First-principles data

When Se-site Te (site 2 of 2) in a sheet of Pt<sub>2</sub>SSe<sub>3</sub> (on 1 of 12 sublattice sites) is calculated with r2SCAN+SOC, the computed widest gap near the Fermi level is 1.403 eV and the computed gap between filled and empty levels is 1.403 eV.
When LaBiAl2O6 (Imm2) is calculated with DFT-PBEsol, the computed widest gap near the Fermi level is 2.916 eV and the computed gap between filled and empty levels is 2.916 eV.
We ran hybrid DFT (HSE06) on S-site Cl in LaSO (Cmce) (Cl doping level: 12.5%) (remark: doubtful: a missing or small moment may come from starting with too little spin, or none) and found that its computed widest gap near the Fermi level is 1.714 eV, its computed gap between filled and empty levels is 0.000 eV, its net spin moment of the cell is 0.000 μB and its largest spin moment on one atom is 0.000 μB. Experiment gives undoped LaSO (Cmce) a band gap of 2.56 eV (powder, diffuse reflectance).
We ran hybrid DFT (HSE06) on the neutral Se vacancy (site 1 of 2) in Ag<sub>2</sub>Ga<sub>2</sub>Se<sub>3</sub>Po (C2) (32-site supercell) and found that its computed widest gap near the Fermi level is 1.006 eV and its computed gap between filled and empty levels is 1.006 eV.
We ran hybrid DFT (HSE06) on Pb-site Bi (site 1 of 4) in Pb<sub>7</sub>Se<sub>5</sub>Te<sub>2</sub> (C2/m) (on 1 of 21 sublattice sites) and found that its computed widest gap near the Fermi level is 0.521 eV and its computed gap between filled and empty levels is 0.000 eV.
When Rb<sub>2</sub>FeI<sub>4</sub> (P2<sub>1</sub>) is calculated with PBEsol0 (remark: doubtful), the computed widest gap near the Fermi level is 3.974 eV.
When Lu substituting for Sc (site 2 of 2) in Y2Sc4InN7 (R-3m) (1 in 12) is calculated with DD-RSH-CAM, the computed widest gap near the Fermi level is 1.464 eV and the computed gap between filled and empty levels is 1.464 eV.
When Ni-site In (site 2 of 2) in kagome-staircase Ni<sub>3</sub>V<sub>2</sub>O<sub>8</sub> (on 1 of 6 sublattice sites) is calculated with DFT (r2SCAN), the computed widest gap near the Fermi level is 1.697 eV and the computed gap between filled and empty levels is 0.000 eV. Experiment gives undoped Ni3V2O8 (Kagome staircase, Cmce) a band gap of 2.29 eV (single crystal, 300 K, optical absorption).
When ScAsO<sub>3</sub> (R3m) is calculated with DSH, the computed widest gap near the Fermi level is 6.730 eV and the computed gap between filled and empty levels is 6.730 eV.
When a neutral Si-on-Co antisite in Cu2CoSiO5 (C2/m) (36-atom cell) is calculated with hybrid DFT (HSE06), the computed widest gap near the Fermi level is 0.409 eV, the computed gap between filled and empty levels is 0.096 eV, the net spin moment of the cell is 15 μB and the largest spin moment on one atom is 2.699 μB.
We ran hybrid DFT (HSE06) on Mn<sub>2</sub>Cr<sub>3</sub>AlS<sub>8</sub> (R-3m) and found that its computed widest gap near the Fermi level is 1.822 eV, its computed gap between filled and empty levels is 1.822 eV and its largest spin moment on one atom is 4.391 μB.
We ran DFT-PBEsol on P substituting for N (site 3 of 3) in SrCaTi2N4 (P4mm) (1 in 16) and found that its computed widest gap near the Fermi level is 0.725 eV and its computed gap between filled and empty levels is 0.725 eV.